Calculated properties

crystal & space group & case & method & remark & result & experiment \\
\hline
ZrTiS4 & Pmmn & - & PBE & - & hole mass (harmonic mean over directions) 0.362 m_e & - \\
Cr2F5 & C2/c & spins alternating (001) planes & PBE & - & largest spin moment on one atom 3.409 μB; energy relative to the ferromagnetic start 11.61 meV per Cr atom & Cr2F5 (C2/c): ordered moment 2.66 μB (for Cr, 2 K, neutron powder diffraction) \\
ordered AlP0.25As0.75 & Cm, no. 8 & - & PBEsol & - & volume 22.3 Å³ per atom & - \\
ordered Sc0.5Al0.5N & C2/m, no. 12 & (001) biaxial strain, ε = +3% & HSE06 & - & calculated band gap 1.82 eV & - \\
Fe3Co2Mn & P4/mmm & - & PBEsol & - & net magnetic moment 2.02 μB per atom & - \\
Na3LiI4 & P-43m & - & PBE & - & static dielectric constant 4.6 & - \\
WNbS4 & - & nanosheet, +1.2% equibiaxial in-plane strain & RPBE & - & work function 5.84 eV & - \\
Ru2LaP2 & I4/mmm, no. 139 & - & LDA & doubtful: it includes the strain energy of another functional's geometry & formation energy -1.08 eV per atom & - \\
In2Ni3Sb2 & C2/m, no. 12 & shear strain of +4.5% between the [100] and [010] directions & PET-OMAD-S (machine-learned potential) & - & energy relative to the unstrained cell 3.850 meV/atom; shear stress 1.567 GPa & - \\
In2ScLuN4 & Cm, no. 8 & - & PBE & without LO-TO splitting & highest zone-center phonon frequency 559 cm⁻¹ & - \\
ordered Ta0.5Nb0.5C & P-6m2, no. 187 & - & AM05 & - & calculated band gap 0.00 eV & - \\
In2Te3 & Cc, no. 9 & - & LDA & - & formation energy -0.24 eV per atom & In2Te3 (β, F-43m): formation enthalpy -199 kJ/mol \\